DFT results

| compound | space group | case | theory | remark | result | experimental value |
|---|---|---|---|---|---|---|
| (010) In1 Lu1 Ni2 Y1 surface | Amm2 | 7.7 Å film | DFT (PBEsol) | - | density of electronic states g(E) within roughly 0.2 eV on either side of the Fermi level 0.784 states/eV per atom | - |
| Fe1 Rb1 S2 | C2/c | - | DFT (PBEsol) | - | lattice parameter a 7.048 angstrom; length of lattice vector b 11.42 angstrom; c 5.131 angstrom; mass density 3.546 g cm⁻³; ⟨d_NN⟩ 2.428 angstrom; angle between the a and c axes of the conventional cell 111.2 ° | a = 7.223, b = 11.725, c = 5.43 Å (diffraction, on the paper's own axes), density = 3.21 g/cm³ (X-ray density, X-ray diffraction) |
| MgCd2PAs | P3m1 | - | PBE0 | - | calculated largest eigenvalue gap in the neighborhood of the Fermi level 1.605 eV; calculated gap between the highest occupied and lowest unoccupied levels 1.605 eV | - |
| N3 Si1 Y1 Zn1 | Cc | - | revPBE | - | average volume per atom 12.9 Å³/atom | - |
| La2 O6 Sc1 Y1 | Cm | - | DFT-LDA | - | average volume per atom 13.6 Å³/atom | - |
| (112̄0) B1 N2 Sb1 surface | R3m | 8.6 Å film | DFT (PBEsol) | doubtful: the cells may differ in a second way, such as a distortion that only some of them made, so their differences needn't come from the stated change | ⟨d_NN⟩ 1.678 angstrom; slab thickness between the outermost nuclei 8.746 angstrom; minimum distance between any two atoms 1.419 angstrom | - |
| ordered Si₀.₅Ge₀.₃₇₅Sn₀.₁₂₅ | Pmm2 | neutral missing Si atom (v_Si) (site 1 of 4), 32-atom cell, from the pure elements | DFT-LDA | doubtful | E_f 2.93 eV | - |
| (0001) Fe2 O3 surface | R3̄c | 4.4 Å film | DFT (r2SCAN) | doubtful | work function Φ 3.52 eV | Fe2 O3 (α, R-3c): work function = 5.4 eV (single crystal, (0001) face, polished and annealed) |
| (112̄0) Ge3 Si2 Sn1 surface | P3m1 | 6.2 Å film, hydrogen-capped | DFT (PBE) | - | calculated lowest direct band-gap energy E_dir 1.420 eV | - |
| Bi1 Sb3 Se2 Te4 | Cm | - | DFT (PBE) | - | lattice parameter a 20.99 angstrom; length of lattice vector b 4.272 angstrom; c 7.406 angstrom; mass density 6.259 g cm⁻³; ⟨d_NN⟩ 2.979 angstrom; angle between the a and c axes of the conventional cell 96.92 ° | - |
| Cd1 Hg10 Te12 Zn1 | P1 | - | PET-OMAD-S (machine-learned potential) | - | ΔE_f -0.13 eV atom⁻¹ | - |
| SnSeS | P1 | - | HSE06@PBE | - | calculated E_g 1.40 eV | SnSeS (alloy, P-3m1): band gap = 1.59 eV (nanostructure, diffuse reflectance) |
| (001) Pt1 Sn4 surface | Ccce | 9.6 Å film | r²SCAN+SOC | - | work function Φ 4.44 eV | Pt1 Sn4 (orthorhombic Pt1 Sn4, Ccce): work function = 4.7 eV (film, (010) face, photoemission secondary electron cut-off) |
| C2 Hf1 N3 Zr4 | Cm | neutral missing Zr atom (v_Zr) (site 3 of 4), 30-atom cell | DFT (r2SCAN) | - | density of electronic states g(E) within roughly 0.4 eV on either side of the Fermi level 0.203 states/eV per atom | - |
| Sr2SbVO6 | Amm2 | - | PET-OMat-S (machine-learned potential) | - | Hill-averaged shear modulus G_H 32.24 GPa; Young's modulus (Voigt–Reuss–Hill average) 83.91 GPa; max. Γ phonon freq. (computed cell) 790.0 1/cm; ν (Hill average) 0.301; longitudinal sound velocity v_l (polycrystalline) 4.991 km/s; polycrystalline shear wave velocity 2.660 km/s | - |
| ordered Mg₀.₄Zn₀.₆S | R3m | - | HSEsol | - | calculated E_g 3.48 eV | - |